| Crystal | Space group | System | Theory | Remark | Result | measured |
|---|---|---|---|---|---|---|
| Pt$_{2}$AlO$_{6}$ | P4$_{2}$/mnm | - | r2SCAN | - | shear modulus 112 GPa; Young's modulus 292 GPa | - |
| (221) L12 Ni$_{3}$Pt surface | Pm$\bar{3}$m | - | r2SCAN | - | surface energy 2.11 J/m² | - |
| MgCd$_{2}$Se$_{3}$ | Cmc2$_{1}$ | temperature: 600, bands: hse06, carriers: electrons, doping: 19 | strained cells' levels (r2SCAN, without spin-orbit coupling) | - | electrons' deformation potential 3.7 eV | - |
| KNd$_{3}$Te$_{4}$ | R$\bar{3}$m | - | r2SCAN+rVV10 | - | density 5.98 g/cm³; energy above competing phases 1 meV/atom; states at Fermi level 0.41 per eV per atom | - |
| Mg$_{4}$CdSe$_{5}$ | Cmc2$_{1}$ | temperature: 300 | Boltzmann equation in r2SCAN | - | mean lattice thermal conductivity at 300 K by the Boltzmann equation in r2SCAN 6.17 W/(m K); lattice thermal conductivity in its worst direction at 300 K by the Boltzmann equation in r2SCAN 4.89 W/(m K); ratio of the best direction's lattice thermal conductivity to the worst's at 300 K by the Boltzmann equation in r2SCAN 1.62; mean width of the phonons, as a share of their frequency, at 300 K by the Boltzmann equation in r2SCAN 0.93 %; share of the lattice thermal conductivity that is tunnelling between modes at 300 K by the Boltzmann equation in r2SCAN 2.91 % | - |
| YWN$_{2}$ | Pnma | temperature: 300, mass of: W, mass: 96.0 | Boltzmann equation in r2SCAN, with W's mass set to 96 | without scattering by electrons; metallic, and in good metals electrons carry most of the heat; the lattice part leaves out scattering by electrons, so may be too high | mean lattice thermal conductivity at 300 K by the Boltzmann equation in r2SCAN, with one element's mass changed 27.25 W/(m K); lattice thermal conductivity in its best direction at 300 K by the Boltzmann equation in r2SCAN, with one element's mass changed 35.83 W/(m K); lattice thermal conductivity in its worst direction at 300 K by the Boltzmann equation in r2SCAN, with one element's mass changed 21.42 W/(m K); ratio of the best direction's lattice thermal conductivity to the worst's at 300 K by the Boltzmann equation in r2SCAN, with one element's mass changed 1.67; mean lattice thermal conductivity with one isotope of each element at 300 K by the Boltzmann equation in r2SCAN, with one element's mass changed 27.46 W/(m K); lattice thermal conductivity along a at 300 K by the Boltzmann equation in r2SCAN, with one element's mass changed 24.49 W/(m K) | - |
| MgGaAl | Pnma | (210) surface | r2SCAN | - | work function 3.98 eV | - |
| skutterudite Rh$_{2}$Ge$_{3}$Se$_{3}$ | - | temperature: 600, carriers: holes, doping: 19 | r2SCAN | - | mobility of holes at 600 K by AMSET along the second-best axis 171 cm²/(V s); share of polar phonons in the pure crystal's scattering of holes at 600 K 98 %; rate at which polar phonons scatter holes in the pure crystal at 600 K 36.4 per ps; mobility with 10¹⁹ holes per cm³ at 600 K by AMSET 133 cm²/(V s); conductivity with 10¹⁹ holes per cm³ at 600 K by AMSET 214 S/cm; peak power factor with holes at 600 K by AMSET along the best axis 10.7 μW/(cm K²) | - |
| Ta$_{3}$S$_{4}$ | P6$_{3}$/m | - | r2SCAN | - | magnetic moment 0.00 μB per atom | - |
| ZrW$_{3}$N$_{4}$ | Pm$\bar{3}$m | - | r2SCAN | - | magnetic moment 0.00 μB per atom | - |
| CeCdV2O8 | I-4m2 | (100) surface | r2SCAN+U | - | surface energy 0.52 J/m² | - |
| ZnV$_{3}$O$_{7}$ | Pnma | - | r2SCAN | - | bulk modulus 82 GPa | - |
| CaTm2O4 | Fd-3m | - | Boltzmann equation in the hybrid HSE06 | - | share of the lattice thermal conductivity that is tunnelling between modes at 300 K by the Boltzmann equation in HSE06 3.44 %; ratio of the best direction's lattice thermal conductivity to the worst's at 300 K by the Boltzmann equation in HSE06 1.00; lattice thermal conductivity in HSE06 at 300 K in the worst direction 14.7 W/(m K); mean width of the phonons, as a share of their frequency, at 300 K by the Boltzmann equation in HSE06 1.84 %; mean lattice thermal conductivity at 300 K by the Boltzmann equation in HSE06 14.74 W/(m K) | - |
| CaMg2H6 | P4/mmm | (100) surface | r2SCAN+rVV10 | - | surface energy 0.56 J/m² | - |
| Ba5Si8O21 | C2/c | - | r2SCAN0 | - | volume 15.5 Å³ per atom | volume 15.52 Å³/atom (diffraction) |
| Mg$_{2}$CdZn$_{2}$S$_{5}$ | Cmc2$_{1}$ | - | r2SCAN | - | magnetic moment 0.00 μB per atom | - |